Calculated properties

Within PBEsol, VNbSe4 (Cmmm) is found to have a volume of 21.2 Å³ per atom.

polar orthorhombic ZrO2 was studied in SevenNet-l3i5 (machine-learned potential), where its volume equals 11.8 Å³ per atom. When ZrO2 (Pca21) is measured, the volume is 11.28 Å³/atom (diffraction).

Within PBEsol, PdAgCuSb (P3m1) is found to have a volume of 17.2 Å³ per atom.

Within MACE-MPA-0 (machine-learned potential), BaCrSb2 (I4/mmm) (+2.4% uniaxial strain along [100]) is found to have a volume of 31.4 Å³ per atom.

Within Tersoff (force field), B4 ZnO (uniaxial strain ∥ [1-100]: +0.8%) is found to have a volume of 11.8 Å³ per atom. In experiments on unstrained ZnO (P63mc), the volume is 11.90 Å³/atom (298 K, diffraction).

Within PBEsol, TiIn (P4/mmm) (uniaxial strain ∥ [100]: +0.75%) is found to have a volume of 18.4 Å³ per atom.

Be2Ta (Fd-3m) (at 9 GPa) was studied in PET-OMAD-S (machine-learned potential), where its volume equals 10.7 Å³ per atom.

Within MEAM (force field), Fe (I4/mmm) (remark: doubtful) is found to have a volume of 11.8 Å³ per atom. In the lab, Fe (Im-3m) shows a volume of 11.84 Å³/atom (diffraction).

Within PBEsol, Pd2Ni2SiGe3 (Pm) (biaxially strained by -1.5% in the (001) plane) is found to have a volume of 14.1 Å³ per atom.

Within MACE-MPA-0 (machine-learned potential), TaSiC2 (P3m1) is found to have a volume of 12.6 Å³ per atom.

TiNb2Si6 (C222) was studied in PBEsol, where its volume equals 14.2 Å³ per atom.

Within PBEsol, Ge3SnZr2O9 (Cmmm) (at 12 GPa) is found to have a volume of 12.5 Å³ per atom.

Within PBEsol, BaPbZr2O6 (Amm2) is found to have a volume of 14.5 Å³ per atom.

Within PET-OMAD-S (machine-learned potential), Nb2AsP (Imm2) (uniaxial strain ∥ [010]: +1.5%) is found to have a volume of 16.4 Å³ per atom.

half-Heusler LiZnAs (F-43m) was studied in PBE, where its volume equals 17.8 Å³ per atom.

Na2PtC2 (P-3m1) was studied in LDA, where its volume equals 17.2 Å³ per atom.

V3Re2C (P4132) was studied in PBE, where its volume equals 12.8 Å³ per atom.

FeMn (P4/mmm) was studied in CHGNet 0.3.0 (machine-learned potential), where its volume equals 10.5 Å³ per atom.

Within PBE, La3Tl (Pm-3m) is found to have a volume of 32.8 Å³ per atom. Measurements on it find a volume of 32.39 Å³/atom (diffraction).

GeBi2Sb2Te7 (P-3m1) was studied in LDA, where its volume equals 30.6 Å³ per atom.

Tl3AsSe3 (R3m) was studied in PBE, where its volume equals 31.7 Å³ per atom. In the lab, Tl3AsSe3 (R3m) shows a volume of 28.50 Å³/atom (diffraction).

AsTe3 (R3m) was studied in PET-OMat-S (machine-learned potential), where its volume equals 29.1 Å³ per atom.

LaLu3S4 (Pm-3m) was studied in SevenNet-0 (machine-learned potential), where its volume equals 21.0 Å³ per atom.

SnSi2Ge3 (Cc) (biaxially strained by -1.5% in the (001) plane) was studied in PBE, where its volume equals 23.6 Å³ per atom.